Calculated properties

Mn5FeSn2 (#38) by GGA-PBE → mean density of states in a window of roughly ±0.2 eV centred on E_F 0.771 states/eV per atom, spin polarization near the Fermi level 12.12 %, maximum site-projected spin moment 1.646 μ_B
hexagonal Pd2Ge, +3% biaxial strain in the (0001) plane, other dimensions held by r²SCAN+rVV10 → mean density of states in a window of roughly ±0.2 eV centred on E_F 0.224 states/eV per atom
BaCaRu2O6 (I-42m), on the lattice of SrCaRu2O6 by SCAN → mean density of states in a window of roughly ±0.2 eV centred on E_F 1.020 states/eV per atom, maximum site-projected spin moment 0.000 μ_B
TaTi3Si3Ge (#6) by r2SCAN meta-GGA → mean density of states in a window of roughly ±0.2 eV centred on E_F 0.452 states/eV per atom
MgScCH (#123) by GGA-PBEsol → mean density of states in a window of roughly ±0.2 eV centred on E_F 0.141 states/eV per atom, Hill-averaged shear modulus G_H 97.02 GPa, E_VRH 229.6 GPa, elastic stiffness coefficient c11 248.3 GPa, elastic stiffness coefficient c12 74.61 GPa, elastic stiffness coefficient c13 34.32 GPa
Fe3Sn (#194), spins ferromagnetic by RPBE → mean density of states in a window of roughly ±0.2 eV centred on E_F 0.598 states/eV per atom, spin polarization near the Fermi level -3.57 %, maximum site-projected spin moment 2.352 μ_B [expt.: Fe3Sn (P63/mmc): ordered moment 2.2 μB (for Fe, saturation magnetisation)]
FeCo2CSn (P4/mmm) by r2SCAN meta-GGA → mean density of states in a window of roughly ±0.2 eV centred on E_F 0.430 states/eV per atom, spin polarization near the Fermi level -9.87 %, maximum site-projected spin moment 2.001 μ_B
ZrSi2CGe2 (#44) by GGA-PBE (remark: doubtful) → mean density of states in a window of roughly ±0.2 eV centred on E_F 0.314 states/eV per atom
Sn3CGe2 (#119) by GGA-PBE → mean density of states in a window of roughly ±0.2 eV centred on E_F 0.180 states/eV per atom
ZrCo2 (#227), +1% biaxial strain in the (001) plane by DFT-LDA → mean density of states in a window of roughly ±0.2 eV centred on E_F 1.260 states/eV per atom
HfWO4 (Cmmm), -3% uniaxial strain along [001], other dimensions held by r2SCAN meta-GGA → mean density of states in a window of roughly ±0.2 eV centred on E_F 0.616 states/eV per atom, E_strain 12.28 meV per atom, uniaxial normal stress (compression negative) -11.44 GPa
europium(II) telluride (#225) by GGA-PBE (remark: doubtful) → mean density of states in a window of roughly ±0.2 eV centred on E_F 0.045 states/eV per atom, spin polarization near the Fermi level 97.17 %